Task: estimate the HSE06 result for Sc3Ga5N8 (P3m1) (lattice fixed to that of Ga5Al3N8).
Answer: theoretical E_gap 4.02 eV

Task: estimate the r²SCAN result for NiCo3Rh2Ti2 (Fmmm) (+2.4% [001] uniaxial strain, lateral dimensions fixed).
Answer: theoretical E_gap 0.00 eV

Task: estimate the HSE06 result for Ag2CaSiSe4 (I222).
Answer: theoretical E_gap 1.01 eV

Q: What does HSE06 give for AuRb4I3 (Cmmm) (P = 6 GPa)?
A: The theoretical E_gap is 3.91 eV.

Q: What does PBEsol give for Pd2YLa (Fm-3m)?
A: The theoretical E_gap is 0.00 eV.

Q: What does HSE06 give for PbGeSeTe (R3m) (lattice fixed to that of PbSnSeTe)?
A: The theoretical E_gap is 1.09 eV.

Q: What does mBEEF give for Mg5S4Te (I-4m2) (biaxial ε∥ = +0.75%, (001) plane)?
A: The theoretical E_gap is 2.73 eV.

Q: What does HSE06 give for ZnZr (P4/mmm)?
A: The theoretical E_gap is 0.00 eV.

Measurements on unstrained FeSi (B20 cubic chiral, P213) find a band gap of 0.06 eV (single crystal, electrical resistivity).
Task: estimate the r²SCAN result for FeSi (Pm-3m) (biaxial ε∥ = +3%, (001) plane).
Answer: theoretical E_gap 0.00 eV

Task: estimate the HSE06 result for Bi2EuO4I (P4/mmm) (remark: doubtful).
Answer: theoretical E_gap 2.13 eV

Q: What does r2SCAN0 give for MgBa2S2Br2 (I4/mmm)?
A: The theoretical E_gap is 4.43 eV.

Task: estimate the HSE06 result for Hf2NbSiC4 (P3m1) (lattice fixed to that of NbTi2SiC4).
Answer: theoretical E_gap 0.00 eV

Task: estimate the rMS-RPBEl result for Pb2CdSe3 (P-3m1) (lattice fixed to that of MgPb2Se3).
Answer: theoretical E_gap 0.38 eV

Task: estimate the TM result for RhCaP (I4_1md).
Answer: theoretical E_gap 0.00 eV

Task: estimate the LMBJ result for HgMg3S4 (P-43m).
Answer: theoretical E_gap 3.04 eV

Task: estimate the WC result for SnNi (P6_3/mmc) (under uniaxial strain of -1.5% in the [0001] direction).
Answer: theoretical E_gap 0.00 eV

Task: estimate the HSE06+D3(BJ) result for As4Se4Br3Cl (Cm) (lattice fixed to that of Sb4Se4Br3Cl).
Answer: theoretical E_gap 1.27 eV

Q: What does MS1 give for Lu4S (R-3m)?
A: The theoretical E_gap is 0.00 eV.

Q: What does HSE06 give for HgCs2SiSe4 (I-42m)?
A: The theoretical E_gap is 2.77 eV.

Q: What does HLE17 give for Al2B3N5 (Imm2) (P = 9 GPa)?
A: The theoretical E_gap is 4.30 eV.

Experimentally, SnCaO3 (R-3) has a band gap of 4.4 eV (powder, optical absorption).
Task: estimate the r2SCAN+D3(BJ)-ATM result for ilmenite-type SnCaO3.
Answer: theoretical E_gap 3.80 eV

Task: estimate the PBEsol result for ScMnAsO (P4/nmm) (+0.5% biaxial strain in the (001) plane).
Answer: theoretical E_gap 0.00 eV

Task: estimate the HSE06 result for SnSiGe2 (Pmm2) (at 3 GPa).
Answer: theoretical E_gap 0.27 eV

Q: What does HSE06 give for ZnCaTeO5 (C2/c)?
A: The theoretical E_gap is 3.87 eV.

Q: What does HSE06 give for CrAu2O2 (P-3m1) (biaxial ε∥ = +1%, (0001) plane)?
A: The theoretical E_gap is 0.00 eV.

Q: What does HSE06 give for InAlO3 (P6_3/mmc)?
A: The theoretical E_gap is 2.91 eV.

Task: estimate the LDA result for Heusler Co2FeGe (Fm-3m) (under uniaxial strain of +0.8% in the [111] direction).
Answer: theoretical E_gap 0.00 eV

Q: What does LAK give for KRbO (F-43m)?
A: The theoretical E_gap is 1.83 eV.

When Si0.5Ge0.5 (alloy, amorphous) is measured, the optical gap is 1.43 eV (film, hydrogenated a-Si,Ge:H, about 50 at.% Ge, magnetron sputtered, Tauc plot).
Task: estimate the HSE06 result for SiGe (P-6m2) (+1.2% shear strain between [0001] and [11-20]).
Answer: theoretical E_gap 0.97 eV

Q: What does HSE06 give for Pt2MoZr3 (P4/mmm)?
A: The theoretical E_gap is 0.00 eV.

Task: estimate the HSE06 result for ZnAlInO4 (Imma).
Answer: theoretical E_gap 3.87 eV

Task: estimate the HISS result for KAuSe2 (P4/mbm) (-3% biaxial strain in the (100) plane, other dimensions held).
Answer: theoretical E_gap 2.08 eV